DFT results

[HSE06] BiCrO3 (space group #62): net spin moment = 0.0 μB/atom; vs observed: BiCrO3 (C2/c): saturation moment per atom 0.01 μB (in a saturating field, approximate weak net moment of antiferromagnet, below 120 K)
[r2SCAN] Nb3Co2Au3 (space group #99): V/N = 16 Å³ per atom
[r2SCAN] B2 ScRh, (211) slab: surface formation energy = 2.0 J/m2
[r2SCAN] Ta2NiRu (space group #63): volumetric mass density = 14.43 g/cm3, formation energy with respect to competing phases = 107 meV per atom, E_coh per atom = 6.97 eV per atom, total density of states (TDOS) at E_F = 0.82 per eV per atom
[r2SCAN+D4] h-BN (space group P63/mmc): bulk modulus K = 142 GPa; vs observed: bulk modulus 36.7 GPa (h-BN)
[r2SCAN+U] tetragonal spinel NiCr2O4: V/N = 10 Å³ per atom; vs observed: volume 10.07 Å³/atom (diffraction)
[r2SCAN+U] Ni9O10 (space group #2), (10-3) slab: H2O adsorption energy (ΔE_ads) at a cationic metal or metalloid center = -0.75 eV, NH3 adsorption energy (ΔE_ads) at a cationic metal or metalloid center = -0.97 eV, adsorption energy difference (H2O minus NH3) at a metal or metalloid cation site = 0.22 eV
[HSE06] Cu2HgSiO4 (space group Pmn21): ΔH_f = -1.2 eV per atom
[r2SCAN] Ni3BeSi2 (space group #164): net spin moment = 0.0 μB/atom
[HSE06] BaSrLaAlO5 (space group #57): theoretical smallest direct band-gap energy E_g,dir = 5.49 eV, volumetric mass density = 5.81 g/cm3, formation energy with respect to competing phases = -10 meV per atom
[r2SCAN] orthorhombic CoSe2 (space group Pnnm): bulk modulus K = 100 GPa
[r2SCAN] Al5Si18C20PN4 (space group Pm), (010) surface: surface formation energy = 2.9 J/m2